ScGe₂NbO₆ (Amm2) was studied in r2SCAN (remark: doubtful), where its mean electron mass equals 1.12 electron masses.
TlInClBr (P4mm) (+1% uniaxial strain along [001]) was studied in PBE, where its calculated smallest direct gap equals 1.807 eV.
InAlAs₂ (P-3m1) (on the lattice of GaAlAs2) was studied in r2SCAN, where its calculated band gap equals 0.00 eV.
Within PBEsol, LiBO2 (P21/c) (-2.25% uniaxial strain along [001]) is found to have a lattice constant a of 5.886 Å, a lattice constant b of 4.372 Å, a lattice constant c of 6.261 Å, a density of 2.280 g/cm³, a mean distance to the nearest neighbour of 1.497 Å and a shortest distance from O to its first shell of neighbours of 1.332 Å. Experimentally, LiBO2 (monoclinic, infinite BO2 chains, P21/c) has a = 5.853, b = 4.346 Å (single crystal, P2_1/c setting, single-crystal XRD, on the paper's own axes). Experimentally, unstrained LiBO2 (P21/c) has a density of 2.18 g/cm³.
Within MACE-MPA-0 (machine-learned potential), In2MnSnTe4 (I-42m) is found to have a volume of 32.8 Å³ per atom.
Within PBE, Al3NPAs (P3m1) (remark: without LO-TO splitting) is found to have a top optical phonon of 653 cm⁻¹.
TiMoAl₄ (P2/c) was studied in r2SCAN+rVV10 (remark: doubtful: it includes the strain energy of another functional's geometry), where its energy of formation equals -0.26 eV per atom.
Within r2SCAN, SiGeO₄ (Pnc2) is found to have a volume of 8.4 Å³ per atom.